Simulation summary

MgCeSn [I4/mmm, #139] (+3% biaxial strain in the (100) plane, other dimensions held) was studied in LDA+SOC, where its theoretical band gap equals 0.00 eV.
CdZn2In2O6 [R3m, #160] (-1.5% biaxial strain in the (11-20) plane) was studied in HSE06, where its volume equals 13.3 Å³/atom.
Li2GeMoN4 [I-4] was studied in r²SCAN, where its mean electron mass equals 0.61 m_e.
Sr2MnCdO2Se2 [Cm, #8] (on the lattice of Sr2MnZnO2Se2) was studied in HSE06, where its highest zone-centre vibration of the computed cell equals 614.7 cm⁻¹ and its largest spin moment on one atom equals 3.990 μB.
TiNbZn2 [P4/mmm] (-2% uniaxial strain along [100]) was studied in HSE06, where its density of states within about 0.2 eV of the Fermi level equals 0.487 states/eV per atom, its mean Fermi velocity equals 5.050 10⁵ m/s, its energy relative to the unstrained cell equals 2.556 meV/atom and its uniaxial stress, positive in tension equals -2.608 GPa.
Lu4SnC2Sb [P-6m2, #187] was studied in PET-OMat-S (machine-learned potential), where its energy of formation equals -0.68 eV/atom.
Within r²SCAN, BaLaCu4 [P6/mmm, #191] is found to have an energy of formation of -0.10 eV/atom.
GaSb (gallium antimonide) (+2% biaxial strain in the (001) plane, other dimensions held) was studied in r2SCAN+D4, where its energy relative to the unstrained cell equals 8.493 meV/atom and its mean in-plane stress, positive in tension equals 2.287 GPa.
ZrTiCl6 [Fm-3m, #225] was studied in SevenNet-l3i5 (machine-learned potential) (remark: not the ground state), where its shear modulus (Hill average) equals 20.48 GPa, its Young's modulus (Hill average) equals 52.65 GPa, its elastic constant C11 equals 102.4 GPa, its elastic constant C12 equals 10.20 GPa, its elastic constant C44 equals 11.05 GPa and its highest zone-centre vibration of the computed cell equals 327.6 cm⁻¹.
Sn3S2Se4 [P3m1, #156] (+1% uniaxial strain along [0001]) was studied in SevenNet-l3i5+D3(BJ) (machine-learned potential), where its energy relative to the unstrained cell equals 0.165 meV/atom and its uniaxial stress, positive in tension equals 0.210 GPa.
Within HSE06, CaSnN2 [I-42d] is found to have a theoretical band gap of 2.39 eV. As measured, CaSnN2 (R-3m) has a band gap of 2.3 eV (UV-vis diffuse reflectance).
Within PBEsol, Ba3Pb2SnS6 [C2, #5] is found to have a mean electron mass of 0.39 m_e.